Calculated properties

## CdMgS2 (I-42d)
HSEsol results
computed minimum direct band gap: 3.17 eV
density: 3.56 g/cm³
E_hull (compound itself excluded from the hull): 31 meV per atom

## Cl5Mn4N (C2)
r2SCAN+U results
formation enthalpy: -1.25 eV/atom

## HfGa2 (I41/amd)
r2SCAN results
density: 10.24 g/cm³
E_hull (compound itself excluded from the hull): -6 meV per atom
atomization energy per atom: 4.51 eV/atom
DOS at the Fermi level: 0.29 per eV per atom

## BrO4Sm3 (Cmcm)
PBE results
formation enthalpy: -3.23 eV/atom

## MoO6Sr2Ta (I4/m)
r2SCAN results
density: 6.99 g/cm³
E_hull (compound itself excluded from the hull): 9 meV per atom
atomization energy per atom: 6.40 eV/atom

## InAlF6 (R-3)
HSE06 results
computed minimum direct band gap: 7.79 eV

## Ba2Fe2O5 (P4/mmm)
r2SCAN+U results
highest magnetic moment on any atom: 3.72 μ_B
J_s: 0.00 T
ferromagnetic stabilization energy relative to the lowest competing magnetic order: -286.9 meV per magnetic atom
experiment: BaFeO2.5 (monoclinic vacancy-ordered perovskite, P21/c): ordered moment 3.8 μB (for Fe, 300 K, neutron powder diffraction)

## F6GePb (R-3)
HSE06 results
computed E_g: 7.23 eV

## Br6ReV (R3)
r2SCAN+U+rVV10 results
density: 5.44 g/cm³
E_hull (compound itself excluded from the hull): 16 meV per atom

## 1T-CCl2Lu2, start: HSE06
GW (G₀W₀@HSE06) results
computed E_g: 2.05 eV

## CoH5Mg2 (I4mm)
r2SCAN results
density: 2.92 g/cm³
E_hull (compound itself excluded from the hull): 12 meV per atom
atomization energy per atom: 2.77 eV/atom
experiment: CoH5Mg2 (P4/nmm): density 2.882 g/cm³

## AsCaNa2 (F-43m)
r2SCAN+rVV10 results
density: 2.76 g/cm³
atomization energy per atom: 2.35 eV/atom
DOS at the Fermi level: 0.402 per eV per atom

## O4PtRu (Cmmm)
r2SCAN results
formation enthalpy: -0.92 eV/atom

## CaCuMg (Pnma)
r2SCAN results
upper band edge of the filled d manifold: -2.78 eV

## B2 AlSc (100) (Pm-3m)
r2SCAN results
surface energy σ: 1.61 J m-2

## F6PtYb (R-3)
HSE06 results
computed minimum direct band gap: 2.67 eV

## NiPd3Zn (Cmmm)
r2SCAN results
remark: the magnetic order is undecided
net magnetic moment μ: 0.28 μB per atom

## GaGeTe (R-3m)
PBE results
density: 4.87 g/cm³
E_hull (compound itself excluded from the hull): 1 meV per atom
atomization energy per atom: 3.17 eV/atom
experiment: density 5.3 g/cm³ (rhombohedral, directly measured, below X-ray density)

## K3VO4 (I-42m)
r2SCAN results
volume: 18.5 A^3/atom
experiment: volume 17.82 Å³/atom (diffraction)

## CuLaS3Sn (P21/m)
PBEsol results
volume: 21.5 A^3/atom

## Al4La13Ni2 (Immm)
r2SCAN results
net magnetic moment μ: 0.00 μB per atom

## NaZn4Sb3 (P63/mmc)
r2SCAN+rVV10 results
density: 5.53 g/cm³
E_hull (compound itself excluded from the hull): 45 meV per atom
atomization energy per atom: 2.16 eV/atom
DOS at the Fermi level: 0.12 per eV per atom

## wolframite InTaO4 (P2/c)
r2SCAN results
low-frequency dielectric constant: 17.0

## AlLiO3V (C2)
r2SCAN results
formation enthalpy: -2.64 eV/atom